Calculated properties

Within DFT-PBEsol, tetragonal calcium indium silicide (CaIn2Si2) [P4mm, no. 99] is found to have a cell parameter a of 4.349 Å, a cell length c of 7.154 Å, a ρ_calc of 3.999 g/cc and an avg. NN distance rNN of 2.774 Å. trigonal strontium vanadium chromium oxide (Sr5V3Cr2O15) [P-3m1, no. 164] was studied in PBE+U, where its cell parameter a equals 5.590 Å and its cell length c equals 11.51 Å. orthorhombic Nb2Ta2CN3 [Cmmm, no. 65] was studied in PET-MAD-S 1.6 (machine-learned potential), where its cell volume per atom equals 10.9 A^3/atom. Within DFT-r2SCAN, zinc blende Si0.5Ge0.5 is found to have a computed lowest direct bandgap of 2.075 eV. tetragonal ordered Cs3Cd0.5Zn0.5Cl5 [I-42m, no. 121] was studied in DFT-PBEsol, where its cell volume per atom equals 34.0 A^3/atom. Within HSE06@PBE, trigonal ordered W0.5Mo0.5S1.75Se0.25 [P3m1, no. 156] is found to have a computed lowest direct bandgap of 1.668 eV. monoclinic ordered Ge0.5Si0.5O2 [C2/m, no. 12] (6 GPa) was studied in vdW-DF-cx, where its CBM effective mass equals 0.39 mₑ. hexagonal zinc selenide (ZnSe) [P6_222, no. 180] was studied in SCAN, where its cell volume per atom equals 20.4 A^3/atom. Experimentally, ZnSe (F-43m) has a volume of 22.76 Å³/atom (diffraction). Within DFT (LDA), orthorhombic manganese aluminum fluoride (MnAlF5) [Immm, no. 71] is found to have a net spin moment of 0.71 μB per atom. Within DFT (LDA), trigonal CaMn2SbBi [P3m1, no. 156] is found to have a largest local magnetic moment (spin contribution) of 3.265 μ_B. Within DFT-PBEsol, orthorhombic gallium vanadium sulfide (GaVS4) [Cmcm, no. 63] (+1.6% (001) biaxial strain, out-of-plane dimension fixed) is found to have a computed lowest direct bandgap of 0.622 eV. Within DFT-PBE, monoclinic ordered ZnSe0.4Te0.6 [Cm, no. 8] is found to have a ⟨d⟩ from the Zn site to its 4 NNs of 2.602 Å. Within DFT-PBEsol, rhombohedral intermetallic NbMoAl10 [R-3, no. 148] is found to have a density of electronic states g(E) within roughly 0.4 eV on either side of the Fermi level of 0.222 states/eV per atom. Within PET-OMat-S (machine-learned potential), α-quartz SiO2 [P3221] (at 1.5 GPa) is found to have a cell volume per atom of 12.8 A^3/atom. Experiment gives SiO2 (P3221) at ambient pressure a volume of 12.56 Å³/atom (diffraction). orthorhombic lead tin titanium oxide (Pb2SnTiO6) [Pmm2, no. 25] was studied in SevenNet-0 (machine-learned potential), where its cell volume per atom equals 13.8 A^3/atom. Within PBE+D3(BJ), CdAl2GeO6 [R3] is found to have a computed lowest direct bandgap of 2.603 eV. trigonal HgSiBi2 [P3m1, no. 156] was studied in PW91 (remark: doubtful: it includes the strain energy of another functional's geometry), where its formation enthalpy equals 0.37 eV per atom. Within rev-vdW-DF2, WS3 [Pm-3m] (+2.4% biaxial strain in the (111) plane) (remark: without LO-TO splitting) is found to have an ω_max(Γ) of 366 cm-1. NiAl4 [C2/m] (at 10 GPa) was studied in DFT (LDA), where its density of electronic states g(E) within roughly 0.2 eV on either side of the Fermi level equals 0.349 states/eV per atom. Within PBEsol+D3, H4NF [P63mc] is found to have a cell volume per atom of 9.7 A^3/atom. In experiments on H4NF (P63mc), the volume is 10.17 Å³/atom (diffraction). trigonal europium aluminum silicide (EuAl2Si2) [P-3m1, no. 164] (+1.5% [0001] uniaxial strain) was studied in DFT-r2SCAN (remark: doubtful), where its density of electronic states g(E) within roughly 0.2 eV on either side of the Fermi level equals 0.509 states/eV per atom and its spin polarization around the Fermi energy equals 78.21 %. cubic ordered K1.5Li0.5O [Pn-3m, no. 224] (8 GPa) was studied in DFT-HSE06, where its computed lowest direct bandgap equals 3.458 eV. Within GW (G0W0 from PBEsol), orthorhombic ordered Sc0.75In0.25N [Cmmm, no. 65] (+2.4% biaxial strain parallel to (001)) is found to have a computed Eg of 1.68 eV. rhombohedral ordered Si0.5Ge0.3Sn0.2 [R3m, no. 160] (1 GPa) was studied in DFT-PBEsol, where its density of electronic states g(E) within roughly 0.2 eV on either side of the Fermi level equals 0.198 states/eV per atom.